Calculated properties

compound  symmetry  system  method  remark  result  experiment
PbAl<sub>2</sub>HfO<sub>6</sub>  Imm2  -  MACE-MPA-0 (machine-learned potential)  -  volume 11 Å³/atom  -
Zr<sub>2</sub>WHfSe<sub>8</sub>  -  two-dimensional crystal  DFT (LDA)  doubtful: the average over energy may be far from the value at the Fermi level itself, and can even change the other way  density of states within about 0.2 eV of the Fermi level 0.533 states/eV per atom  -
B<sub>3</sub>AlP<sub>4</sub>  P-4m2  -  DFT-PBEsol  -  shear modulus (Hill average) 104.9 GPa; Young's modulus (Hill average) 251.9 GPa; elastic constant C11 300.1 GPa; elastic constant C12 31.34 GPa; elastic constant C13 77.84 GPa  -
ordered Ge<sub>0.5</sub>Si<sub>2.5</sub>N<sub>4</sub>  Pm  under +4.5% shear between [010] and [001]  DFT-PBEsol  -  mean distance to the nearest neighbour 1.742 Å; shortest distance from N to its first shell of neighbours 1.720 Å; longest distance from N to its first shell of neighbours 1.833 Å  -
AlCu  P-6m2  uniaxial strain ∥ [1-100]: -1%  DFT-PBEsol  -  mean transverse strain 0.393 %  -
Ta<sub>2</sub>Nb<sub>2</sub>WP<sub>5</sub>  R-3m  -  DFT-PBEsol  -  density 9.400 g/cm³; mean distance to the nearest neighbour 2.465 Å; lattice constant a 3.551 Å; lattice constant c 43.01 Å; mean distance from the P site to its 6 nearest neighbours 2.503 Å  -
ordered Ga<sub>1.5</sub>Al<sub>0.5</sub>O<sub>3</sub>  Cm  biaxially strained by -1.5% in the (010) plane  DFT-PBEsol  -  lattice constant a 11.97 Å; lattice constant b 3.033 Å; lattice constant c 5.688 Å; density 5.506 g/cm³; mean distance to the nearest neighbour 1.843 Å; shortest distance from O to its first shell of neighbours 1.817 Å  -
SiGe7  P-43m  -2% biaxial strain in the (110) plane  GFN1-xTB (tight binding)  -  energy relative to the unstrained cell 8.063 meV/atom; mean in-plane stress, positive in tension -2.691 GPa  -
arsenic (As)  -  two-dimensional crystal, in-plane ε<sub>xx</sub> = ε<sub>yy</sub> = +2%  DFT-PBEsol  doubtful  energy relative to the unstrained cell 7.661 meV/atom  -
MgSn<sub>2</sub>O<sub>3</sub>  -  two-dimensional crystal, uniaxial Δa/a<sub>0</sub> = +4%, with a the shortest lattice vector  DFT-PBE  doubtful  hole mass (harmonic mean over directions) 6.201 m_e  -
HfSTe  P-3m1  with the lattice vectors of MoSTe  rev-vdW-DF2  -  density of states within about 0.2 eV of the Fermi level 0.862 states/eV per atom  -
GePbCSn  Pmm2  -  DFT-PBEsol  -  density of states within about 0.2 eV of the Fermi level 0.285 states/eV per atom; mean Fermi velocity 6.445 10⁵ m/s  -
zinc oxide (ZnO)  -  uniaxial strain ∥ [11-20]: -0.75%  PET-OMat-S+D3(BJ) (machine-learned potential)  -  energy relative to the unstrained cell 0.253 meV/atom; uniaxial stress, positive in tension -0.917 GPa  -
Ta<sub>2</sub>TiC<sub>3</sub>  I4/mmm  -  PET-OMat-S (machine-learned potential)  -  energy of formation -0.8 eV/atom  -
CdCu<sub>3</sub>SnSiO<sub>8</sub>  R3m  -  DFT-PBEsol  -  lowest optical phonon at the zone centre (negative if imaginary) 72.02 cm⁻¹  -
θ-Al2O3  C2/m  +2% uniaxial strain along [001]  DFT-PBEsol  without LO-TO splitting  top optical phonon 797 cm-1  unstrained Al2O3 (corundum, R-3c): highest zone-centre phonon 751 cm⁻¹ (ceramic, Raman backscattering)
ordered SnS<sub>0.5</sub>Se<sub>0.5</sub>  P4/mmm  uniaxial strain ∥ [100]: +1.6%  WC  without LO-TO splitting  top optical phonon 100 cm-1  -
Cd5ZnS5Se  P2  -  SevenNet-l3i5 (machine-learned potential)  -  bulk modulus 54 GPa  -
Ca<sub>3</sub>SeTe<sub>2</sub>  P-6m2  -  PET-OMat-S (machine-learned potential)  -  elastic constant C44 20.85 GPa  -
Ba<sub>3</sub>MnSi<sub>3</sub>  Cmce  -  DFT-PBE  -  largest spin moment on one atom 0.450 μB  -
NbW3S8  P-6m2  -2.4% biaxial strain in the (0001) plane  PBE+D3(BJ)  doubtful: the average over energy may be far from the value at the Fermi level itself, and can even change the other way  density of states within about 0.4 eV of the Fermi level 0.192 states/eV per atom  -
orthorhombic iron disulfide  -  biaxially strained by +3% in the (001) plane  DFT (LDA)  -  hole mass (harmonic mean over directions) 0.754 m_e; energy relative to the unstrained cell 25.88 meV/atom; mean in-plane stress, positive in tension 10.61 GPa  -
ordered Ga<sub>0.5</sub>Al<sub>0.5</sub>N  P3m1  -  MACE-MPA-0 (machine-learned potential)  -  volume 11 Å³/atom  -
InScN2  P3m1  -  GW (G0W0@PBE)  -  calculated band gap 2.2 eV  -